Simulation summary

## monoclinic SiC₇ (space group Cm, No. 8)
r2SCAN results
average C-site bond length (4 nearest neighbors): 1.632 Å

## rhombohedral Pt₂Nb₃Ti₃ (space group R32, No. 155)
LDA results
formation energy from the elements: -0.6 eV/atom

## tetragonal TiRb₂ClBr₅ (space group I4mm, No. 107)
r2SCAN results
calculated E_g (direct): 1.775 eV

## tetragonal NbRbCs₂OF₅ (space group I4mm, No. 107)
PET-OMat-S (machine-learned potential) results
cell volume per atom: 22 Å³/atom

## La6FeCoSn2 (space group I4mm)
optB88-vdW results
calculated band-gap energy: 0.0 eV

## tetragonal OsCrNb₄B₄ (space group P4/m, No. 83)
PBEsol results
single-crystal elastic constant C33: 413.9 GPa
single-crystal elastic constant C44: 227.6 GPa
Poisson's ratio (Voigt–Reuss–Hill average): 0.243
isotropic aggregate V_P: 7.492 km s⁻¹
polycrystalline shear wave velocity: 4.367 km s⁻¹
Debye temperature derived from elastic moduli: 639.8 K

## hexagonal ZnSn₃N₂ (space group P6₃/mmc, No. 194)
r2SCAN results
cell volume per atom: 17 Å³/atom

## Ba2SrTlO (space group P4/mmm)
PBEsol results
remark: without LO-TO splitting
highest-frequency Γ mode without LO–TO splitting: 223 1/cm

## cubic Ni₇W (space group Fm3̄m, No. 225)
PET-OMat-S (machine-learned potential) results
incompressibility: 218 GPa

## Si3H10Cl2N2O4 (space group P-1)
rVV10 results
mass per unit volume: 1.687 g/cm3
mean nearest-neighbour distance: 1.441 Å
cell length a: 6.546 Å
unit-cell edge length b: 8.030 Å
length of lattice vector c: 9.709 Å
average distance from the Si site to its first coordination shell: 1.476 Å

## tetragonal SiO₂ (space group I4₁/amd, No. 141), +1% strain applied along the [100] axis
PBEsol results
remark: without LO-TO splitting
highest-frequency Γ mode without LO–TO splitting: 1232 1/cm
lab value: unstrained SiO2 (rutile (stishovite), P42/mnm): highest zone-centre phonon = 967 cm⁻¹ (Raman scattering)

## rhombohedral Zn₂Hg₂CdSe₅ (space group R3m, No. 160)
PBEsol results
cell volume per atom: 26 Å³/atom

## TiMo2TaSi4 (space group Pmm2), -2.4% biaxial strain in the (100) plane
PBEsol results
average in-plane stress (tensile positive): -6.519 GPa

## TiMoTaO6 (space group P-31c), +3% uniaxial strain along [11-20], other dimensions held
HSE06 results
net spin moment: 0.3 Bohr magnetons per atom

## trigonal Li₂TeCl₆ (space group P3̄1m, No. 162), 33% unlike-species pairs, P3̄1m ordering
r2SCAN+D3(BJ) results
E_rel (reference: P3̄1m ordering, 67% unlike pairs): 393.2 meV per atom

## orthorhombic VNbN₂ (space group Pmm2, No. 25)
TPSS results
remark: doubtful: it includes the strain energy of another functional's geometry
formation energy from the elements: -1.1 eV/atom